We ran HSE06 on CaFeMnGe$_2$ (I$\bar{4}$m2, tetragonal) and found that its net spin moment is 1.4 μB/atom. We ran N12 on Ag2TiInO4 (C2/m) (remark: not the ground state) and found that its net spin moment is 0.0 μB/atom. When Mg$_2$Ru$_2$O$_8$ClF (Cm, monoclinic) is calculated with PBEsol, the net spin moment is 0.1 μB/atom. When LiRuF$_6$ (P312, trigonal) is calculated with GAM, the net spin moment is 0.4 μB/atom. We ran r²SCAN on Zr6Cr3Ir2Au (Cmmm) and found that its net spin moment is 0.3 μB/atom. We ran LDA on Ca$_2$Co$_3$Au (R$\bar{3}$m, rhombohedral) ((10$\bar{1}$0) in-plane biaxial strain of +2%) and found that its net spin moment is 0.6 μB/atom. When MnIr$_2$Ga (P4/mmm, tetragonal) is calculated with r²SCAN, the net spin moment is 1.0 μB/atom. We ran LAK on Cs$_2$VMnF$_6$ (Fm$\bar{3}$m, cubic) and found that its net spin moment is 0.2 μB/atom. When Heusler FeCo$_2$Ge (Fm$\bar{3}$m, cubic) is calculated with rMGGAC, the net spin moment is 1.5 μB/atom. Experimentally, FeCo2Ge (Fm-3m) has a saturation moment per atom of 1.43 μB (L2_1). We ran PBEsol on YFe2SiGe (I4mm) (remark: doubtful) and found that its net spin moment is 0.0 μB/atom. We ran PBEsol on HfCrC (P3m1, trigonal) and found that its net spin moment is 0.2 μB/atom. We ran PBEsol on Cu$_{10}$CoNi (I4/mmm, tetragonal) and found that its net spin moment is 0.2 μB/atom. When ThCr2Si2-type LaCo$_2$P$_2$ (at p = 4 GPa) is calculated with HSE06, the net spin moment is 0.3 μB/atom. In experiments on LaCo2P2 (I4/mmm), the net moment is 0.184 μB/atom (at 2 K, from Arrott plots of the magnetisation, on a single crystal). When Zr$_3$V$_3$C$_5$N (P4/mmm, tetragonal) is calculated with mTASK, the net spin moment is 0.3 μB/atom. When Nb$_3$Co$_2$In$_3$ (P$\bar{6}$2m, hexagonal) is calculated with PBEsol+SOC, the net spin moment is 0.2 μB/atom. When O (oxygen) (P4$_2$/mnm, tetragonal) (at p = 4.5 GPa) is calculated with r2SCAN+SOC, the net spin moment is 1.0 μB/atom.